Computed values

Hf3ZrO8 [Amm2], +1.12% shear strain between [010] and [100] by PBE (remark: doubtful) → hole mass (harmonic mean over directions) 1.273 m_e
BaS [P63/mmc, No. 194], from an initial WZ structure by r²SCAN → volume 40.0 Å³ per atom; vs observed: BaS (Fm-3m): volume 32.58 Å³/atom (diffraction)
WNb3O8 [C2/m, No. 12], [010] axis strained uniaxially by +1.5% by SevenNet-0 (machine-learned potential) (remark: doubtful: it relaxed to a cell whose proportions differ from the given one's by over 8%) → energy relative to the unstrained cell 0.877 meV/atom, uniaxial stress, positive in tension 1.533 GPa
In [P63/mmc, No. 194] by PBE → lattice constant a 3.375 Å, lattice constant c 11.01 Å, density 7.026 g/cm³, mean distance to the nearest neighbour 3.372 Å; vs observed: In (A6, tetragonal, I4/mmm): density 7.28 g/cm³ (x-ray)
ordered Mg0.5Zn0.5HfO3 [R3, No. 146] by SevenNet-l3i5 (machine-learned potential) → volume 11.8 Å³ per atom
fcc Nb by PBE (remark: doubtful: the cell is unstable against strain in DFT) → elastic constant C11 -16.43 GPa, elastic constant C12 255.3 GPa, elastic constant C44 -52.40 GPa
Al4PbMgO8 [F-43m, No. 216] by MACE-MPA-0 (machine-learned potential) → formation energy -2.66 eV per atom
AlInCd3O6 [R3m, No. 160], under 10 GPa by PBEsol → lattice constant a 3.355 Å, lattice constant c 44.69 Å, density 6.577 g/cm³, mean distance to the nearest neighbour 2.079 Å, mean distance from the Cd site to its 4 nearest neighbours 2.128 Å
PtHfS4 [P3m1, No. 156] by GW (G0W0 from PBE) → calculated band gap 1.72 eV
MoW2S4Se2 [Cm, No. 8] by PBE+D3(BJ) (remark: doubtful) → electron effective mass 0.58 electron masses
CuPt-type GaAs0.5Sb0.5, under 4.5 GPa by PBE → change in volume -6.982 %
MnK2O2 [Ibam, No. 72] by PBE+U → lattice constant a 6.246 Å, lattice constant b 10.49 Å, lattice constant c 5.607 Å